Within HSE06, Cs$_{24}$Cr$_{7}$O$_{24}$(AsO$_{4}$) (P1, #1) is found to have a calculated band-gap energy of 2.78 eV.
Cu2SiSe3 (Cc) was studied in r2SCANh, where its total magnetic moment per atom equals 0.00 μB per atom.
a (01$\bar{1}$1)-oriented ordered Zr$_{0.25}$Ti$_{0.75}$As surface (P3m1, #156) was studied in r²SCAN, where its surface energy equals 1.29 J/m^2.
NdCu4Al8 (I4/mmm) was studied in r²SCAN, where its theoretical density equals 5.15 g cm⁻³, its energy above the lowest-energy combination of other phases equals -3 meV/atom and its total DOS at the Fermi energy equals 0.24 per eV per atom.
rock-salt ScBi (Fm-3m) was studied in r2SCAN+rVV10, where its surface energy γ of the lowest-energy face in its most stable termination equals 0.68 J/m^2 and its Φ (lowest-energy face, lowest-energy termination) equals 4.18 eV.
Within r²SCAN, ThBi (Pm-3m) is found to have a bulk modulus K of 74 GPa.
Within r²SCAN, nitrogen in an interstitial position in Ni$_{9}$GaB$_{8}$ (nickel gallium boride) (Cmcm, #63) is found to have a binding energy for single-N insertion of -1.98 eV, a ΔV$_{rel}$(N_i) of 10.2 Å3 and a net spin moment change of the simulation cell after inserting one nitrogen atom of 0.00 μB.
The (10$\bar{1}$1) surface of Pt-Zn compound Pt$_{3}$Zn$_{2}$ (P$\bar{3}$m1, #164) was studied in RPBE (remark: on (10−11), next to Pt and Zn, at a higher saddle than the lowest, with the bond at 1.40 Å), where its O$_{2}$ dissociation TS energy (RPBE) equals 0.00 eV.
Ni$_{21}$Sn$_{2}$P$_{6}$ (nickel tin phosphide) (Fm$\bar{3}$m, #225) was studied in r²SCAN, where its cell volume per atom equals 11.5 Å3/atom.
Within HSE06, Bi$_{2}$Fe$_{4}$O$_{9}$ (bismuth iron oxide) (Pbam, #55) is found to have a cell volume per atom of 13.7 Å3/atom. Experimentally, it has a volume of 13.43 Å³/atom (diffraction).
Within HSE06, Cu$_{2}$Ga$_{2}$SeS$_{3}$ (C2, #5) is found to have a calculated E$_{g}$^dir of 1.94 eV, a calculated electronic band gap E$_{g}$ with SOC included of 1.93 eV, a theoretical density of 4.65 g cm⁻³ and an energy above the lowest-energy combination of other phases of 5 meV/atom. Experiment gives CuGaS1.5Se0.5 (alloy, I-42d) a band gap of 2.29 eV (experimental value quoted from Samanta) and an optical gap of 2.14 eV (absorption).
A neutral zirconium vacancy in Zr-Cu-Au compound ZrCuAu (I4mm, #107) (in the zirconium-rich limit) was studied in r²SCAN, where its energy of formation equals 2.01 eV.
Within r2SCAN+rVV10, orthorhombic Cs2F5Pr (Pnma) (remark: 4f levels left out) is found to have a calculated band-gap energy of 7.32 eV.
Within r²SCAN, Y$_{2}$Si (yttrium silicide) (Pnma, #62) is found to have a bulk modulus K of 69 GPa.
Within Boltzmann equation in r2SCAN, Er$_{2}$AlTe (erbium aluminum telluride) (Cmcm, #63) (temperature: 300) (remark: without scattering by electrons; metallic, and in good metals electrons carry most of the heat; the lattice part leaves out scattering by electrons, so may be too high) is found to have a r2SCAN BTE lattice thermal conductivity at 300 K, averaged over x, y and z of 6.92 W/(m K), a lattice thermal conductivity along the least conductive direction at 300 K (BTE, r2SCAN) of 3.81 W/(m K) and a lattice thermal conductivity anisotropy ratio κ$_{max}$/κ$_{min}$ at 300 K (BTE, r2SCAN) of 2.26.
Within r²SCAN, the (10-10) surface of Nb2CP (P63/mmc) is found to have a work function Φ of 4.34 eV.